First-principles data

Sr2CuO3 (Immm) / SevenNet-0 (machine-learned potential) / cell volume per atom: 14.9 A^3/atom; vs experiment: volume = 14.54 Å³/atom (diffraction)